Simulation summary

| Formula | Space group | Case | Theory | Remark | Result | expt. |
|---|---|---|---|---|---|---|
| polar orthorhombic (Pca21) ZrO2 with Al on 12.5% of the cation sites and compensating vacancies on 3.12% of the O sites, with the dopants filling adjacent cation planes in turn, normal to the polar phase's b axis | - | no applied stress or strain, modeled with a Zr28Al4O62 cell | r2SCAN+rVV10 | not checked against measurements; the polar phase is strongly distorted | a 5.221 Å; lattice constant b 5.020 Å; cell parameter c 5.066 Å | - |
| wurtzite AlN with Ca on 8.33% of the cation sites and Ti on 8.33% of the cation sites | - | (0001) film at +2% biaxial strain, one quasi-random Al40Ca4Ti4N48 cell | r2SCAN+rVV10 | not checked against measurements | a 3.244 Å; cell parameter c 4.936 Å | - |
| wurtzite AlN with 8.33% Be and 8.33% Zr on the cation sublattice | - | cell and ions relaxed to zero stress, single Al40Be4Zr4N48 SQS cell | r²SCAN | not checked against measurements | a 3.139 Å; cell parameter c 4.959 Å | - |
| wurtzite Al0.83Sc0.17N with O on 12.5% of the anion sites and compensating vacancies on 4.17% of the cation sites | - | stress-free, one quasi-random Al38Sc8N42O6 cell | HSE | not checked against measurements | a 3.188 Å; cell parameter c 4.963 Å | - |
| zincblende AlN with 8.33% Sc cation substitution | - | cell and ions relaxed to zero stress, single Al44Sc4N48 SQS cell | r2SCAN+rVV10 | - | a 4.407 Å | - |
| anti-CdI2-type Ti2O | P-3m1 | - | r²SCAN | - | lattice constant a 2.952 Å; cell parameter along the c axis 4.811 Å | a = 2.959 Å (anti-CdI2 type, 298 K) |
| Ruddlesden-Popper Sr2TiO4 with 4 Ba for Sr in 4 formula units | - | lowest arrangement found, stress-free, space group P4/nmm, the ideal Ruddlesden-Popper cell's axes a ≤ b | r2SCAN+rVV10 | not checked against measurements | lattice constant a 3.937 Å; lattice parameter b 3.937 Å; unit-cell edge length c 12.928 Å; V/Z 100.19 Å³; average bond angle at the anions bridging octahedra 179.9 ° | - |
| Al0.75Sc0.25N with dual cation substitution by Zn (2.08%) and Si (2.08%) in the layered-hexagonal (h-BN-type) phase, layers held planar | - | cell and ions relaxed to zero stress, single Al34Sc12SiZnN48 SQS cell | LDA | not checked against measurements | a 3.374 Å; cell parameter c 4.203 Å | - |
| HfO2:Ca (Pca2₁, 3.12% cation-site substitution, 1.56% of O sites vacant for charge balance) | - | (001)-oriented film at -2% biaxial strain, single Hf31CaO63 special quasirandom structure | r2SCAN+rVV10 | not checked against measurements | a 5.131 Å; lattice constant b 4.921 Å; cell parameter c 5.132 Å | - |
| Hf0.5Zr0.5O2:Mg (Pca2₁, 6.25% cation-site substitution, 3.12% of O sites vacant for charge balance) | - | (001)-oriented film at +2% biaxial strain, single Hf15Zr15Mg2O62 special quasirandom structure | r²SCAN | not checked against measurements | a 5.341 Å; lattice constant b 5.157 Å; cell parameter c 5.036 Å | - |
| wurtzite AlN with B on 16.7% of the cation sites and Gd on 16.7% of the cation sites | - | stress-free, one quasi-random Al32B8Gd8N48 cell | GGA-PBEsol | not checked against measurements | a 3.230 Å; cell parameter c 4.888 Å | - |
| IrCuB | Fdd2 | axes c < a < b | r²SCAN | - | lattice constant a 8.679 Å; lattice parameter b 9.939 Å; cell parameter along the c axis 6.505 Å | a = 8.728, b = 9.963, c = 6.483 Å (diffraction, on the paper's own axes) |